DFT results

Sc2HfCu(110) surface (P4/mmm), thickness t = 8.9 Å; r²SCAN; surface energy: 1.38 J/m2
HfCoSi2 (Cmcm), (001) surface, 13.6 Å film; HSE06; density of states within about 0.2 eV of the Fermi level: 0.325 states/eV per atom
CsTiTe2 (C2/c), neutral Cs interstitial, 32-atom cell; HSE06; net spin moment of the cell: 9 μB; largest spin moment on one atom: 1.224 μB
CdHgS2 (I-42d), neutral antisite cadmium on the mercury sublattice, 32 atoms per supercell, pure elements as reference; HSE06 (remark: doubtful: it includes the strain energy of another functional's geometry); defect formation energy: -1.06 eV
ScWF6 (Fm-3m), neutral lithium interstitial defect, 32-atom simulation cell; r²SCAN; density of states within about 0.4 eV of the Fermi level: 0.909 states/eV per atom
Ca2LaFeO6 (R-3), substitutional manganese on the iron site, site fraction 1/4; B3LYP (remark: not the ground state); theoretical widest gap near the Fermi level: 1.591 eV; theoretical gap between filled and empty levels: 0.709 eV; net spin moment of the cell: 13 μB; largest spin moment on one atom: 2.709 μB
InAl4P2Sb3 (Cm); PBEsol; energy of formation: -0.22 eV/atom
LiSr3IrO6 (R-3c), substitutional barium on the strontium site, site fraction 1/12; r²SCAN; lattice constant a: 9.680 Å; lattice constant c: 11.17 Å; mean distance from the doped site to its 8 nearest neighbours: 2.704 Å; change in volume per atom: 1.548 %
MgNiP(100) surface (P4/nmm), thickness t = 7.5 Å; PBEsol+DMFT; largest lasting moment of a d shell in the paramagnet: 0.114 μB; largest instantaneous moment of a d shell: 0.962 μB; mass enhancement of the quasiparticles: 1.276
BaPdZn2 (Cmcm), (001) surface, 15.1 Å film; r²SCAN; work function: 3.43 eV
Al6P5Sb(100) surface (C2), thickness t = 5.9 Å; r²SCAN; ionization energy: 5.41 eV
ZrPtIn(110) surface (F-43m), thickness t = 4.5 Å; PET-OMat-S (machine-learned potential); surface energy: 1.27 J/m2
PdZn8 (I4/mmm), (100) surface, 8.1 Å film; HISS; work function: 3.83 eV
BaPdTe, (110)-oriented film, thickness t ≈ 11 Å (ordered-cell indices), Sr substitution at the outermost Ba sites; HISS; theoretical band gap: 1.29 eV
ZrRuAl (P31m), neutral antisite zirconium on the aluminum sublattice, 27 atoms per supercell, pure elements as reference; LDA (remark: doubtful: it includes the strain energy of another functional's geometry); defect formation energy: 0.74 eV
FePdNi (P-6m2); HSE06; volume: 13.3 Å³/atom
SrSnO3 (R-3c); MACE-MPA-0+D3(BJ) (machine-learned potential); volume: 13.5 Å³/atom; vs observed: SrSnO3 (Pnma): volume 13.07 Å³/atom (diffraction)
BaPtAl6 (P4/mmm), neutral aluminum vacancy (9-fold site), 32 atoms per supercell, pure elements as reference; mBEEF (remark: doubtful: it includes the strain energy of another functional's geometry); defect formation energy: 2.23 eV
LuClBr2 (C2/m); HSE06+D3(BJ); theoretical band gap: 5.30 eV
NbPdSi(010) surface (Pnma), thickness t = 3.7 Å; PBEsol; density of states within about 0.2 eV of the Fermi level: 0.847 states/eV per atom
Sr2In2O5, (100) film, about 14 Å thick (on the ordered crystal's own axes); HISS; theoretical band gap: 3.29 eV
Zr3Pt4Si4 (C2/m), substitutional bismuth on the silicon site (next to 6 Pt and 3 Zr), site fraction 1/12; r²SCAN; density of states within about 0.4 eV of the Fermi level: 0.352 states/eV per atom
C40 CrSi2 (P6222), neutral Cr vacancy, 27-atom cell; r²SCAN; mean outward shift of the defect site's first shell of neighbours: -0.030 Å; largest shift of a host atom: 0.074 Å
Hf2ZrN (Pnna), neutral nitrogen vacancy, 32-atom simulation cell; r²SCAN; density of states within about 0.4 eV of the Fermi level: 0.587 states/eV per atom